DFT results

1. Sc$_{3}$Co$_{2}$In (No. 123): DFT-r2SCAN (remark: metallic, and in good metals electrons carry most of the heat) B/G ratio 1.50, v$_{l}$ 5.45 km s⁻¹, transverse sound velocity 3.24 km s⁻¹, average acoustic velocity 3.59 km s⁻¹, Debye temperature θ$_{D}$ 408 K, κ$_{L}$,min 0.97 W/(m·K)
2. La$_{5}$Pt$_{2}$Ge$_{5}$ (No. 12): DFT-r2SCAN (remark: metallic, and in good metals electrons carry most of the heat) B/G ratio 2.48, v$_{l}$ 3.75 km s⁻¹, transverse sound velocity 1.92 km s⁻¹, average acoustic velocity 2.15 km s⁻¹, Debye temperature θ$_{D}$ 218 K, κ$_{L}$,min 0.49 W/(m·K)
3. BaTa$_{3}$Se$_{6}$ (No. 193): r2SCAN+rVV10 (remark: metallic, and in good metals electrons carry most of the heat) B/G ratio 1.76, v$_{l}$ 3.74 km s⁻¹, transverse sound velocity 2.13 km s⁻¹, average acoustic velocity 2.36 km s⁻¹, Debye temperature θ$_{D}$ 238 K, κ$_{L}$,min 0.51 W/(m·K)
4. Y$_{2}$FeCuC (No. 123): DFT-r2SCAN (remark: metallic, and in good metals electrons carry most of the heat) B/G ratio 1.73, v$_{l}$ 5.56 km s⁻¹, transverse sound velocity 3.18 km s⁻¹, average acoustic velocity 3.53 km s⁻¹, Debye temperature θ$_{D}$ 401 K, κ$_{L}$,min 0.96 W/(m·K)
5. Cu$_{2}$NbV$_{3}$(PO$_{4}$)$_{6}$ (No. 1): r2SCAN+U B/G ratio 1.76, v$_{l}$ 6.54 km s⁻¹, transverse sound velocity 3.72 km s⁻¹, average acoustic velocity 4.13 km s⁻¹, Debye temperature θ$_{D}$ 527 K, κ$_{L}$,min 1.4 W/(m·K)
6. Ca$_{3}$Cu$_{4}$Si$_{4}$ (No. 71): DFT-r2SCAN (remark: metallic, and in good metals electrons carry most of the heat) B/G ratio 1.85, v$_{l}$ 5.91 km s⁻¹, transverse sound velocity 3.31 km s⁻¹, average acoustic velocity 3.68 km s⁻¹, Debye temperature θ$_{D}$ 418 K, κ$_{L}$,min 1.0 W/(m·K)
7. BaMgRhIn$_{3}$ (No. 51): DFT-r2SCAN (remark: metallic, and in good metals electrons carry most of the heat) B/G ratio 2.17, v$_{l}$ 3.36 km s⁻¹, transverse sound velocity 1.79 km s⁻¹, average acoustic velocity 2.00 km s⁻¹, Debye temperature θ$_{D}$ 203 K, κ$_{L}$,min 0.45 W/(m·K)
8. YRhAs (No. 189): DFT-r2SCAN (remark: metallic, and in good metals electrons carry most of the heat) B/G ratio 2.48, v$_{l}$ 5.06 km s⁻¹, transverse sound velocity 2.59 km s⁻¹, average acoustic velocity 2.90 km s⁻¹, Debye temperature θ$_{D}$ 327 K, κ$_{L}$,min 0.82 W/(m·K)
9. Remeika phase La$_{3}$Co$_{4}$Sn$_{13}$: DFT-r2SCAN (remark: metallic, and in good metals electrons carry most of the heat) B/G ratio 1.76, v$_{l}$ 4.29 km s⁻¹, transverse sound velocity 2.44 km s⁻¹, average acoustic velocity 2.71 km s⁻¹, Debye temperature θ$_{D}$ 287 K, κ$_{L}$,min 0.64 W/(m·K) [observed: Debye temperature 220 K (polycrystal, calorimetric, T³ term of low-temperature specific heat)]
10. CaAl12Si4O27 (P-3): DFT-r2SCAN B/G ratio 1.59, v$_{l}$ 10.3 km s⁻¹, transverse sound velocity 6.05 km s⁻¹, average acoustic velocity 6.70 km s⁻¹, Debye temperature θ$_{D}$ 965 K, κ$_{L}$,min 2.9 W/(m·K)
11. EuYSi$_{4}$N$_{7}$ (No. 186): DFT-r2SCAN B/G ratio 1.70, v$_{l}$ 8.23 km s⁻¹, transverse sound velocity 4.72 km s⁻¹, average acoustic velocity 5.25 km s⁻¹, Debye temperature θ$_{D}$ 686 K, κ$_{L}$,min 1.9 W/(m·K)
12. U$_{3}$Pt$_{4}$ (No. 148): DFT-r2SCAN (remark: metallic, and in good metals electrons carry most of the heat) B/G ratio 5.02, v$_{l}$ 3.04 km s⁻¹, transverse sound velocity 1.21 km s⁻¹, average acoustic velocity 1.37 km s⁻¹, Debye temperature θ$_{D}$ 147 K, κ$_{L}$,min 0.40 W/(m·K)
13. Ba$_{3}$Ir$_{4}$Zn$_{2}$ (No. 12): DFT-r2SCAN (remark: metallic, and in good metals electrons carry most of the heat) B/G ratio 3.17, v$_{l}$ 3.36 km s⁻¹, transverse sound velocity 1.58 km s⁻¹, average acoustic velocity 1.78 km s⁻¹, Debye temperature θ$_{D}$ 183 K, κ$_{L}$,min 0.43 W/(m·K)
14. CaYRhGa (No. 38): DFT-r2SCAN (remark: metallic, and in good metals electrons carry most of the heat) B/G ratio 2.76, v$_{l}$ 4.15 km s⁻¹, transverse sound velocity 2.05 km s⁻¹, average acoustic velocity 2.30 km s⁻¹, Debye temperature θ$_{D}$ 240 K, κ$_{L}$,min 0.56 W/(m·K)
15. ScHfPt$_{4}$Si$_{2}$ (No. 38): DFT-r2SCAN (remark: metallic, and in good metals electrons carry most of the heat) B/G ratio 2.37, v$_{l}$ 4.82 km s⁻¹, transverse sound velocity 2.51 km s⁻¹, average acoustic velocity 2.80 km s⁻¹, Debye temperature θ$_{D}$ 332 K, κ$_{L}$,min 0.87 W/(m·K)
16. C2H7CeO8S (P-1): r2SCAN+rVV10 B/G ratio 2.26, v$_{l}$ 4.98 km s⁻¹, transverse sound velocity 2.63 km s⁻¹, average acoustic velocity 2.94 km s⁻¹, Debye temperature θ$_{D}$ 412 K, κ$_{L}$,min 1.3 W/(m·K)
17. YIrPdGe$_{2}$ (No. 119): DFT-r2SCAN (remark: metallic, and in good metals electrons carry most of the heat) B/G ratio 3.33, v$_{l}$ 4.43 km s⁻¹, transverse sound velocity 2.05 km s⁻¹, average acoustic velocity 2.31 km s⁻¹, Debye temperature θ$_{D}$ 263 K, κ$_{L}$,min 0.70 W/(m·K)
18. TaNi$_{2}$Ir (No. 38): DFT-r2SCAN (remark: metallic, and in good metals electrons carry most of the heat) B/G ratio 2.36, v$_{l}$ 5.28 km s⁻¹, transverse sound velocity 2.75 km s⁻¹, average acoustic velocity 3.07 km s⁻¹, Debye temperature θ$_{D}$ 388 K, κ$_{L}$,min 1.1 W/(m·K)
19. FePd$_{12}$In$_{3}$ (No. 123): DFT-r2SCAN (remark: metallic, and in good metals electrons carry most of the heat) B/G ratio 3.65, v$_{l}$ 4.49 km s⁻¹, transverse sound velocity 2.01 km s⁻¹, average acoustic velocity 2.27 km s⁻¹, Debye temperature θ$_{D}$ 271 K, κ$_{L}$,min 0.76 W/(m·K)
20. EuAl2 (Fd-3m): DFT-r2SCAN (remark: metallic, and in good metals electrons carry most of the heat) B/G ratio 1.26, v$_{l}$ 4.87 km s⁻¹, transverse sound velocity 3.03 km s⁻¹, average acoustic velocity 3.34 km s⁻¹, Debye temperature θ$_{D}$ 356 K, κ$_{L}$,min 0.78 W/(m·K)
21. VNi3Zn2 (P4/mmm): DFT-r2SCAN (remark: metallic, and in good metals electrons carry most of the heat) B/G ratio 2.36, v$_{l}$ 5.84 km s⁻¹, transverse sound velocity 3.04 km s⁻¹, average acoustic velocity 3.40 km s⁻¹, Debye temperature θ$_{D}$ 447 K, κ$_{L}$,min 1.3 W/(m·K)
22. TaVTe$_{4}$ (No. 10): r2SCAN+rVV10 (remark: metallic, and in good metals electrons carry most of the heat) B/G ratio 1.56, v$_{l}$ 2.73 km s⁻¹, transverse sound velocity 1.60 km s⁻¹, average acoustic velocity 1.78 km s⁻¹, Debye temperature θ$_{D}$ 175 K, κ$_{L}$,min 0.36 W/(m·K)
23. Y6AsTe5 (C2/m): r2SCAN+rVV10 (remark: metallic, and in good metals electrons carry most of the heat) B/G ratio 2.03, v$_{l}$ 4.24 km s⁻¹, transverse sound velocity 2.31 km s⁻¹, average acoustic velocity 2.58 km s⁻¹, Debye temperature θ$_{D}$ 252 K, κ$_{L}$,min 0.53 W/(m·K)
24. Y2FeSn2 (C2/m): DFT-r2SCAN (remark: metallic, and in good metals electrons carry most of the heat) B/G ratio 1.77, v$_{l}$ 4.51 km s⁻¹, transverse sound velocity 2.56 km s⁻¹, average acoustic velocity 2.84 km s⁻¹, Debye temperature θ$_{D}$ 293 K, κ$_{L}$,min 0.64 W/(m·K)